[DFT-PBEsol] Sc3InGa2N6 [Amm2] (remark: doubtful): electron effective mass m* = 0.31 m₀
[DFT-PBEsol] IrAg7 [No. 225], on the lattice of IrPd7: bulk modulus K = 259 GPa
[vdW-DF-cx] Ta2WN3 [No. 143], -1.5% biaxial strain in the (0001) plane: near-Fermi-level density of states (DOS, window half-width ≈ 0.4 eV) = 0.413 states/eV per atom
[DFT-r2SCAN] Hf3Te2 [No. 139]: near-Fermi-level density of states (DOS, window half-width ≈ 0.2 eV) = 0.389 states/eV per atom
[DFT-r2SCAN] Mn2IrRh2PtAl2 [No. 115], P-4m2 order with 33% unlike pairs: near-Fermi-level density of states (DOS, window half-width ≈ 0.4 eV) = 0.224 states/eV per atom, near-EF spin polarization = 51.77 %, maximum site-projected spin moment = 3.919 μ_B, ΔE relative to the P-4m2 ordered structure (100% unlike pairs) = 16.46 meV/atom
[DFT-HSE06] Ag2ScAsSe4 [Imma]: calculated bandgap = 0.37 eV
[PET-OMat-S (machine-learned potential)] Y3P2Bi [No. 164] (remark: without LO-TO splitting): highest phonon wavenumber at q = 0 (without LO–TO splitting) = 293 cm⁻¹
[DFT-HSE06] kesterite Cu2ZnGeS4, -1% uniaxial strain along [110]: calculated direct band gap = 1.978 eV, median photon energy of the optical transitions = 6.381 eV [experiment: unstrained Cu2ZnGeS4 (I-4): band gap = 2.25 eV (single crystal, spectroscopic ellipsometry at room temperature)]
[PBEsol+D3] C4H5IN2O [No. 2]: calculated bandgap = 3.26 eV
[TM] CdAlCl5 [No. 71]: E_f = -1.27 eV atom⁻¹
[DFT-PBEsol] CrFe2AuN [No. 123]: polycrystalline shear wave velocity = 3.042 km/s, θD from the mean sound velocity = 450.9 K
[DFT-r2SCAN] IrNi2AgO6 [No. 146] (remark: doubtful): near-Fermi-level density of states (DOS, window half-width ≈ 0.2 eV) = 0.581 states/eV per atom, near-EF spin polarization = -10.39 %, maximum site-projected spin moment = 1.437 μ_B
[rev-vdW-DF2] Ga6TeSe2S3 [P3m1]: V/N = 24.2 Å3/atom
[DFT-r2SCAN] tetragonal rutile VO2, +1.5% shear strain between [110] and [001]: net magnetic moment μ = 0.33 μB per atom
[SOGGA] Y3FeAl5 [No. 189] (remark: not the ground state): net magnetic moment μ = 0.15 μB per atom
[DFT-PBEsol] LuRbO2 [No. 166], on the lattice of LuAuO2: near-Fermi-level density of states (DOS, window half-width ≈ 0.2 eV) = 0.234 states/eV per atom, mean Fermi velocity ⟨vF⟩ = 1.508 10⁵ m/s